r2SCAN+D3(BJ) predicts that As_Te in hexagonal HfSe₂Te₂W [P6̄m2, hexagonal] (substituted fraction x = 1/8) has a substitution energy E_sub of 0.6 eV.
LDA predicts that rhombohedral Al₃O₆Y [R3, rhombohedral] has an E_f of -3.5 eV/atom.
PBEsol gives rutile vanadium dioxide a density of states N(E) averaged over approximately EF ± 0.2 eV of 0.498 states/eV per atom, a spin polarisation of the electronic states near the Fermi level of 86.75 % and a maximum site-projected spin moment of 1.001 μ_B.
PBE predicts that the (010) face of orthorhombic TiW [Cmmm, orthorhombic] (d_slab = 13.7 Å) has an E_surf of 2.4 J/m^2.
PBE predicts that the (110) face of B2 RuTi (d_slab = 6.5 Å) has an avg. NN distance rNN of 2.621 Å, a vertical distance between the film's topmost and bottommost nuclei of 4.339 Å and a minimum interatomic distance of 2.581 Å.
PBE predicts that the (001) face of orthorhombic nickel monoboride (NiB) [Cmcm, orthorhombic] (d_slab = 5.9 Å) has a density of states N(E) averaged over approximately EF ± 0.2 eV of 0.325 states/eV per atom.
PBEsol predicts that the (100) face of orthorhombic Si₄TaW [Cmmm, orthorhombic] (d_slab = 6.9 Å) has an avg. NN distance rNN of 2.567 Å, a vertical distance between the film's topmost and bottommost nuclei of 4.743 Å and a minimum interatomic distance of 2.487 Å.
PBEsol predicts that rhombohedral GeNi₈Si₆Ti [R3, rhombohedral] has an E_f of -0.5 eV/atom.
HSE06@PBE gives the (110) face of orthorhombic N₃NaSi₂ [Cmc2₁, orthorhombic] (d_slab = 14.3 Å) a CBM depth below vacuum of 1.0 eV.
PET-OMat-S (machine-learned potential) predicts that Ti2CrWC4 [R-3m] has an incompressibility of 256 GPa.
LDA gives an ultrathin sheet of monoclinic MoSTe₃W [C2/m, monoclinic] (2 layers thick) an energy of cleavage of 0.2 J/m^2.
Experiment gives KI (Fm-3m) a = 7.066 Å (starting material, X-ray diffraction) and a density of 3.13 g/cm³ (theoretical density). PBE predicts that rock-salt potassium iodide has an a-axis lattice constant of 7.187 Å, a density of 2.970 g cm⁻³, an avg. NN distance rNN of 3.594 Å and a minimum interatomic distance of 3.594 Å.
PBE predicts that Bi_Ge (site 2 of 2) in tetragonal Ge₂HfO₈Zr [I4̄, tetragonal] (substituted fraction x = 1/4) has a net spin magnetic moment per cell of 0.958 μ_B and a maximum site-projected spin moment of 0.142 μ_B.
GFN1-xTB (tight binding) predicts that orthorhombic MoNbSe₈TaW [Pmm2, orthorhombic] has an average volume per atom of 19 Å³ per atom.
r²SCAN gives the (10-10) surface of CoAl [R-3m] (5.4 Å film) a density of states N(E) averaged over approximately EF ± 0.2 eV of 0.389 states/eV per atom, a spin polarisation of the electronic states near the Fermi level of 19.83 % and a maximum site-projected spin moment of 1.652 μ_B.
PBE gives the (101̄0) face of trigonal N₃TiZr₂ [P3̄m1, trigonal] (d_slab = 5.5 Å) a density of states N(E) averaged over approximately EF ± 0.2 eV of 0.572 states/eV per atom.
In the lab, undoped CuAl0.5Ga0.5O2 (alloy, R-3m) shows a band gap of 2.84 eV (optical absorption). PW91 gives Sn_Al in monoclinic AlCu₂GaO₄ [C2/m, monoclinic] (biaxial ε∥ = +2.4% on (101̄0), doping level 1/4) a calculated largest energy gap near the Fermi level of 0.744 eV and a calculated energy of the lowest unoccupied state relative to the highest occupied state of 0.000 eV.
r²SCAN gives BaSrHfTiO6 [Pmm2] an electron effective mass of 0.71 m_e.
PBE predicts that tetragonal NbO₄V [I4̄m2, tetragonal] has a magnetic moment of 0.3 μB/atom.
PBE gives the (010) surface of TaNbO5 [P21/m] (3.8 Å film) a CBM depth below vacuum of 4.0 eV.
PBE gives the (100) face of orthorhombic IrRu₂ [Immm, orthorhombic] (d_slab = 6.8 Å) a density of states N(E) averaged over approximately EF ± 0.2 eV of 1.416 states/eV per atom.
PBE predicts that the (100) face of tetragonal AsCoLi [P4/nmm, tetragonal] (d_slab = 5.6 Å) has a work function of 4.1 eV.
r2SCAN+rVV10 predicts that an ultrathin sheet of monoclinic MoTe₄W [Cm, monoclinic] (4 layers thick) has an avg. NN distance rNN of 2.721 Å, a separation of the outermost nuclei along the surface normal of 24.99 Å and an average interlayer spacing of 7.133 Å.
rev-vdW-DF2 gives V_S× in zirconium carbosulfide MAX phase (32 atoms/cell) (remark: doubtful) a density of states N(E) averaged over approximately EF ± 0.4 eV of 0.265 states/eV per atom.
SevenNet-0 (machine-learned potential) predicts that triclinic CaIn₂Pd₄Sr₃ [P1, triclinic] has a transverse sound velocity vt of the polycrystalline aggregate of 1.456 km/s and a θD^el of 165.7 K.
PBE predicts that V_S× (4-fold site) in rhombohedral AgS₂Sc [R3m, rhombohedral] (supercell size: 28 atoms, reference: pure elements) has a formation energy E_f of 2.7 eV.
In experiments on PbTe (Fm-3m), the electron affinity is 4.6 eV. PBEsol predicts that the (001) face of altaite (lead telluride) (d_slab = 6.4 Å) has a CBM depth below vacuum of 3.4 eV.
LDA predicts that the (100) face of monoclinic GeSi [C2/m, monoclinic] (H-passivated thin film, t = 12.8 Å) has an IP of 4.7 eV.
PET-OMat-S (machine-learned potential) predicts that the (100) face of orthorhombic NiSn₈Zn [C222, orthorhombic] (d_slab = 6.5 Å) has an E_surf of 0.3 J/m^2.
MACE-MPA-0 (machine-learned potential) gives the (001) face of orthorhombic AgCa [Cmcm, orthorhombic] (d_slab = 9.1 Å) an E_surf of 0.6 J/m^2.
PBE predicts that the (101̄0) face of hexagonal CrMoN₂ [P6₃/mmc, hexagonal] (d_slab = 4.8 Å) (remark: doubtful) has an E_surf of 1.6 J/m^2.
PET-MAD-S 1.6 (machine-learned potential) gives the (110) face of fluorite cadmium fluoride [Fm3̄m, cubic] (d_slab = 9.4 Å) an E_surf of 0.7 J/m^2.